First-principles data

Q: What does HISS give for L21 ZrRu2Sn (biaxially strained by +0.5% in the (001) plane) (remark: without LO-TO splitting)?
A: The highest zone-center phonon frequency is 235 cm-1.

Task: estimate the HSE06 hybrid DFT result for IrO2 (iridium(IV) oxide) [#136] (remark: without LO-TO splitting).
Answer: highest zone-center phonon frequency 770 cm-1
As measured, IrO2 (P42/mnm) has a highest zone-centre phonon of 752 cm⁻¹ (rutile, Raman scattering).